DFT-r2SCAN run on Lu3NiRh2 (P4/mmm) finished: average volume per atom = 18.2 Å^3/atom
DFT-r2SCAN run on Ca2Pd7ZnP3 (I-4m2) finished: average volume per atom = 16.7 Å^3/atom
DFT-r2SCAN run on Zr3Si2 (P4/mbm) finished: average volume per atom = 18.7 Å^3/atom
DFT-r2SCAN run on Hf3Si4AsTe (Pmmn) finished: average volume per atom = 18.9 Å^3/atom
DFT-HSE06 run on Ba4Pb3TiO12 (R-3c) finished: average volume per atom = 14.8 Å^3/atom
DFT-r2SCAN run on Sc8HfB12N2F (R3m) finished: average volume per atom = 10.7 Å^3/atom
DFT-r2SCAN run on L21 Cu2TiIn finished: average volume per atom = 14.9 Å^3/atom; vs observed: volume = 15.05 Å³/atom (diffraction)
DFT-r2SCAN run on ordered PdGe0.5Si0.5 (P2_1/m) finished: average volume per atom = 15.5 Å^3/atom
r²SCANh run on bismuth(III) sulfide (R-3m) finished: average volume per atom = 27.3 Å^3/atom; vs observed: Bi2S3 (Pnma): volume = 24.91 Å³/atom (diffraction)
DFT-r2SCAN run on SrPr2Lu2O7 (P21) finished: average volume per atom = 15.4 Å^3/atom
DFT-r2SCAN run on Eu4MgC3P2 (Pnma) finished: average volume per atom = 19.6 Å^3/atom
DFT-r2SCAN run on Ni4Cu4GaAl7 (P4/mmm) finished: average volume per atom = 12.3 Å^3/atom
DFT-HSE06 run on SrSbO3 (P2_1/c) finished: average volume per atom = 14.2 Å^3/atom
DFT-r2SCAN run on Zr5Pd6Sn9 (P222_1) finished: average volume per atom = 22.0 Å^3/atom
DFT-r2SCAN run on body-centered cubic niobium metal finished: average volume per atom = 18.0 Å^3/atom; vs observed: volume = 18.56 Å³/atom (diffraction)
DFT-r2SCAN run on Nb3C2As (P63/mmc) finished: average volume per atom = 13.3 Å^3/atom
DFT-r2SCAN run on magnesium tantalate (P-31m) finished: average volume per atom = 11.6 Å^3/atom; vs observed: MgTa2O6 (P42/mnm): volume = 11.38 Å³/atom (diffraction)
DFT-r2SCAN run on SrCuSi (P2_13) finished: average volume per atom = 22.1 Å^3/atom
DFT-r2SCAN run on YMn4Al8 (I4/mmm) finished: average volume per atom = 15.5 Å^3/atom
DFT-r2SCAN run on Ba2Os2Cu4P5 (I4/mmm) finished: average volume per atom = 18.4 Å^3/atom
DFT-r2SCAN run on V4Pd2C3 (P-3m1) finished: average volume per atom = 10.9 Å^3/atom
DFT-r2SCAN run on Zn2GaSbN4 (Pmn2_1) finished: average volume per atom = 12.5 Å^3/atom
DFT-r2SCAN run on Sr16Bi7PdPtSc7O48 (P1) finished: average volume per atom = 13.6 Å^3/atom
PBE0 run on MgAlBO4 (P21/m) finished: average volume per atom = 8.6 Å^3/atom; vs observed: MgAlBO4 (Pnma): volume = 8.66 Å³/atom (diffraction)
DFT-r2SCAN run on Lu2O2(CN2) (P-3m1) finished: average volume per atom = 13.1 Å^3/atom
DFT-HSE06 run on Ag2GeBr4 (Cm) finished: average volume per atom = 29.2 Å^3/atom
r²SCAN+rVV10 run on In4N3 (P-4m2) finished: average volume per atom = 17.0 Å^3/atom
DFT-r2SCAN run on L12 LaPb3 (Pm-3m) finished: average volume per atom = 30.3 Å^3/atom; vs observed: volume = 30.16 Å³/atom (diffraction)
r²SCAN+rVV10 run on barium superoxide (R-3m) finished: average volume per atom = 14.2 Å^3/atom
DFT-r2SCAN run on BiMg2VO6 (Pnma) finished: average volume per atom = 13.2 Å^3/atom
DFT-r2SCAN run on zircon-type yttrium arsenate (I4_1/amd) finished: average volume per atom = 13.1 Å^3/atom; vs observed: volume = 12.40 Å³/atom (diffraction)
r²SCAN+rVV10 run on GeTa2O6 (C2/c) finished: average volume per atom = 12.4 Å^3/atom